First-principles data

* Li2PdIn intermetallic (F-43m, no. 216): LDA E_form -0.54 eV/atom
* MgCo6P4 (magnesium cobalt phosphide) (P-6m2, no. 187): r2SCAN E_form -0.54 eV/atom
* Bi4Ti2SnO12 (R3): r2SCAN E_form -1.99 eV/atom
* BiBr3 (bismuth bromide) (Cmcm, no. 63): r²SCAN+D4 E_form -0.79 eV/atom; vs experiment: BiBr3 (P21/c): formation enthalpy = -276 kJ/mol, or -0.715 eV per atom (at 298 K)
* PdAuPb2 intermetallic (P-3m1, no. 164): r2SCAN E_form -0.19 eV/atom
* CuTlIn3 intermetallic (P4/nmm, no. 129): r2SCAN E_form -0.02 eV/atom
* ordered K0.5Na0.5TlTe2 (I422, no. 97): r²SCAN+rVV10 E_form -0.58 eV/atom
* SnO2 (tin oxide) (C2/m, no. 12): LDA E_form -1.92 eV/atom; vs experiment: SnO2 (tetragonal, P42/mnm): formation enthalpy = -577.63 kJ/mol, or -1.9956 eV/atom (298 K)
* KVO3·H2O (P1, no. 1): r²SCAN+rVV10 E_form -1.93 eV/atom
* Ti2CN (R-3m, no. 166): r2SCAN E_form -1.50 eV/atom
* Tm2Cd6Zn intermetallic (P-1, no. 2): r2SCAN E_form -0.25 eV/atom
* LiCu2Br3 (lithium copper bromide) (Imm2, no. 44): r2SCAN E_form -0.80 eV/atom
* LiCd2AsI2 (I-4m2, no. 119): r²SCAN+rVV10 E_form -0.68 eV/atom
* Ba2GaAs2I (P-4m2, no. 115): r2SCAN E_form -1.22 eV/atom
* ScCuBe4 intermetallic (F-43m, no. 216): r2SCAN E_form -0.02 eV/atom
* MnPtI6 (manganese platinum iodide) (R-3, no. 148): r²SCAN+U E_form -0.33 eV/atom
* Li9Cr2F15 (lithium chromium fluoride) (P-1, no. 2): r²SCAN+U E_form -3.14 eV/atom
* BaRh (Cmcm): r2SCAN E_form -0.22 eV/atom
* PbGeS3 (P2_1, no. 4): r²SCAN+rVV10 E_form -0.50 eV/atom
* LaRhCd (P-62m): r2SCAN E_form -0.63 eV/atom
* Nb2WHTe6 (Cm, no. 8): r2SCAN E_form -0.40 eV/atom
* Th2HfGe2 (P4/mbm): r2SCAN E_form -0.68 eV/atom
* Li2NiRuAs2 (Pmc21): r2SCAN E_form -0.55 eV/atom
* KClF2 (P4/mmm, no. 123): HSE06 E_form -1.64 eV/atom